DFT results

rVV10 predicts that Sr2SI2 [P-3m1, no. 164] (remark: without LO-TO splitting) has a maximum zone-center phonon frequency (no LO-TO splitting) of 213 cm-1.
PET-MAD-S 1.6 (machine-learned potential) gives InHg2AgS4 [I-42m, no. 121] (under uniaxial strain of +3% in the [001] direction, other dimensions fixed) (remark: without LO-TO splitting) a maximum zone-center phonon frequency (no LO-TO splitting) of 288 cm-1.
PBEsol predicts that AlPtPd2 [P4/mmm, no. 123] (remark: without LO-TO splitting) has a maximum zone-center phonon frequency (no LO-TO splitting) of 337 cm-1.
PBEsol predicts that ZnO [P4_2/mmc, no. 131] (remark: without LO-TO splitting) has a maximum zone-center phonon frequency (no LO-TO splitting) of 615 cm-1. Experimentally, ZnO (P63mc) has a highest zone-centre phonon of 552 cm⁻¹ (the silent B1 mode, at 10 K, by inelastic neutron scattering, on a single crystal).
PET-OMAD-S+D3(BJ) (machine-learned potential) gives rhombohedral Bi2Se3 ([0001] axis strained uniaxially by -3%) (remark: without LO-TO splitting) a maximum zone-center phonon frequency (no LO-TO splitting) of 183 cm-1. Experimentally, unstrained Bi2Se3 (R-3m) has a highest zone-centre phonon of 177.7 cm⁻¹ (4 K, Raman scattering).
r²SCAN predicts that Ga5FeLa [P4/mmm, no. 123] (in the ScFeGa5 lattice) (remark: without LO-TO splitting) has a maximum zone-center phonon frequency (no LO-TO splitting) of 319 cm-1.
PET-OMat-S (machine-learned potential) gives SrPtGe3 [I4mm] (remark: without LO-TO splitting) a maximum zone-center phonon frequency (no LO-TO splitting) of 218 cm-1.
r²SCAN gives anatase TiO2 (biaxial ε_∥ = -2%, (100) plane) (remark: without LO-TO splitting) a maximum zone-center phonon frequency (no LO-TO splitting) of 684 cm-1. As measured, unstrained TiO2 (anatase, I41/amd) has a highest zone-centre phonon of 639 cm⁻¹ (powder, Raman).